{"compound": "monoclinic Sc2CuAl3", "space_group": "Cm, No. 8", "method": "HSE12s", "atomic volume [Å³/atom]": 17.9}
{"compound": "rhombohedral Nb2GeSn", "space_group": "R-3m, No. 166", "system": "fixed Pb2GeSn cell", "method": "HSE06 hybrid DFT", "D(E) averaged from about 0.2 eV below to about 0.2 eV above EF [states/eV per atom]": 0.566}
{"compound": "orthorhombic ZnCdTi4O10", "space_group": "Amm2, No. 38", "method": "r2SCAN meta-GGA", "remark": "doubtful", "conduction-band effective mass [m_e]": 1.60}
{"compound": "tetragonal WO3", "space_group": "P4/ncc, No. 130", "lab value": "volume = 13.74 Å³/atom (diffraction)", "method": "r2SCAN meta-GGA", "atomic volume [Å³/atom]": 13.5}
{"compound": "tetragonal Nb2MoZn", "space_group": "P4/mmm, No. 123", "system": "-0.75% [110] uniaxial strain", "method": "DFT (PBEsol)", "remark": "doubtful", "mean Fermi velocity ⟨vF⟩ [10⁵ m/s]": 4.090}
{"compound": "omega-phase Ti", "system": "+1.2% [1-100] uniaxial strain", "method": "r2SCAN meta-GGA", "mean lateral strain ε_lat [%]": -0.281}
{"compound": "orthorhombic PF3", "space_group": "Ama2, No. 40", "method": "HSE06+D3(BJ)", "remark": "without LO-TO splitting", "highest optical phonon frequency at Γ [cm-1]": 867}
{"compound": "monoclinic LaYO3", "space_group": "P21/m, No. 11", "method": "r2SCAN meta-GGA", "atomic volume [Å³/atom]": 18.7}